Calculated properties

## SrNi2P2 (No. 139), (110)-plane biaxial strain: +1.2%
DFT (r2SCAN) results
lattice constant a: 3.888 Å
lattice constant c: 11.26 Å
density: 5.208 g/cm³
mean distance to the nearest neighbour: 2.429 Å
shortest distance from P to its first shell of neighbours: 2.232 Å
longest distance from P to its first shell of neighbours: 2.232 Å

## CdHg2S2Se (No. 36), pressure: 3 GPa
hybrid DFT (HSE06) results
lattice constant a: 12.53 Å
lattice constant b: 7.232 Å
lattice constant c: 6.826 Å
density: 7.053 g/cm³
mean distance to the nearest neighbour: 2.535 Å
shortest distance from Se to its first shell of neighbours: 2.618 Å

## Ba3ErVS6 (R-3c)
DFT-PBE results
lattice constant a: 12.02 Å
lattice constant c: 13.50 Å

## ordered In0.5Al0.5P0.25As0.75 (No. 35)
hybrid DFT (HSE06) results
lattice constant a: 8.226 Å
lattice constant b: 8.251 Å
lattice constant c: 5.840 Å
density: 4.519 g/cm³
mean distance to the nearest neighbour: 2.470 Å
shortest distance from In to its first shell of neighbours: 2.561 Å

## MoGa (No. 141)
DFT (r2SCAN) results
lattice constant a: 3.568 Å
lattice constant c: 19.21 Å
density: 8.995 g/cm³
mean distance to the nearest neighbour: 2.515 Å
shortest distance from Mo to another atom: 2.581 Å

## KNiIn4 (Pmma)
DFT-PBE results
lattice constant a: 8.857 Å
lattice constant b: 4.107 Å
lattice constant c: 8.458 Å

## akimotoite (MgSiO3) (No. 148), uniaxial [1-100] strain of -1.5%
hybrid DFT (HSE06) results
lattice constant a: 4.677 Å
lattice constant c: 13.58 Å
density: 3.850 g/cm³
mean distance to the nearest neighbour: 1.801 Å
shortest distance from Mg to its first shell of neighbours: 1.980 Å
longest distance from Mg to its first shell of neighbours: 2.180 Å
expt.: unstrained MgSiO3 (R-3): a = 4.729, c = 13.561 Å (single crystal, single-crystal X-ray diffraction); unstrained MgSiO3 (akimotoite, R-3): density 3.8 g/cm³

## Bi4As2Se3 (No. 164), uniaxial [1-100] strain of +0.75%
HSE06+D3 results
lattice constant a: 4.178 Å
lattice constant c: 16.71 Å
density: 8.078 g/cm³
mean distance to the nearest neighbour: 2.876 Å
shortest distance from Se to its first shell of neighbours: 2.835 Å
longest distance from Se to its first shell of neighbours: 3.078 Å

## MgHfTiO5 (Cmc21)
DFT (r2SCAN) results
lattice constant a: 3.862 Å
lattice constant b: 9.996 Å
lattice constant c: 10.14 Å
density: 5.611 g/cm³
mean distance to the nearest neighbour: 1.944 Å
shortest distance from Hf to its first shell of neighbours: 1.968 Å

## V5S8 (No. 12), (100)-plane biaxial strain: +1%
DFT (r2SCAN) results
lattice constant a: 11.30 Å
lattice constant b: 6.996 Å
lattice constant c: 8.084 Å
density: 3.675 g/cm³
mean distance to the nearest neighbour: 2.372 Å
shortest distance from S to its first shell of neighbours: 2.292 Å
expt.: V5S8 (C2/m): b = 6.65 Å (powder X-ray diffraction, on the paper's own axes); unstrained V5S8 (C2/m): density 3.9 g/cm³ (single crystal, F2/m setting, measured density)

## Ni3Sb (No. 221)
DFT (r2SCAN) results
lattice constant a: 3.694 Å
density: 9.811 g/cm³
mean distance to the nearest neighbour: 2.612 Å

## SnPt3S3Se5 (No. 6), (001)-plane biaxial strain: -1%
r²SCAN+D3(BJ) results
lattice constant a: 6.301 Å
lattice constant b: 3.645 Å
lattice constant c: 11.28 Å
density: 7.658 g/cm³
mean distance to the nearest neighbour: 2.454 Å
shortest distance from Pt to its first shell of neighbours: 2.396 Å

## Co7Pd (No. 187)
DFT (r2SCAN) results
lattice constant a: 5.064 Å
lattice constant c: 4.066 Å
density: 9.543 g/cm³
mean distance to the nearest neighbour: 2.475 Å

## CoPd2NiSi4 (No. 6), (001)-plane biaxial strain: -2%
DFT (r2SCAN) results
lattice constant a: 7.824 Å
lattice constant b: 3.258 Å
lattice constant c: 8.143 Å
density: 7.113 g/cm³
mean distance to the nearest neighbour: 2.315 Å
shortest distance from Ni to its first shell of neighbours: 2.294 Å

## C8H28F6N2O4V2 (No. 2), pressure: 2 GPa
r²SCAN+D3(BJ) results
lattice constant a: 6.747 Å
lattice constant b: 7.769 Å
lattice constant c: 8.513 Å
density: 1.833 g/cm³
mean distance to the nearest neighbour: 1.204 Å
shortest distance from H to its first shell of neighbours: 0.986 Å
expt.: C8H28F6N2O4V2 (P-1): a = 7.012, b = 8.119, c = 9.047 Å (single crystal, single-crystal X-ray diffraction, on the paper's own axes)

## FeCo2Pt4Ni (No. 10)
DFT-PBEsol results
lattice constant a: 4.525 Å
lattice constant b: 2.671 Å
lattice constant c: 8.802 Å
density: 16.15 g/cm³
mean distance to the nearest neighbour: 2.623 Å
β of the conventional cell: 101.7 °